First-principles data

Within GGA-PBEsol, C5 Ge1 Si4 (No. 8) (+1.5% biaxial strain in the (100) plane) is found to have a computed band gap of 0.00 eV.

Within PET-OMat-S (machine-learned potential), LaRh3 (R-3m) (at 9 GPa) is found to have a volume of 17.4 Å³ per atom. Experimentally, LaRh3 (R-3m) at ambient pressure has a volume of 18.06 Å³/atom (diffraction).

Within PBE+D3, As3 Cl3 Cs4 (No. 8) (-2% biaxial strain in the (001) plane) is found to have a volume of 42.5 Å³ per atom.

Hf1 Nb1 O8 Ti2 (No. 6) was studied in RPBE, where its largest spin moment on one atom equals 0.296 μB.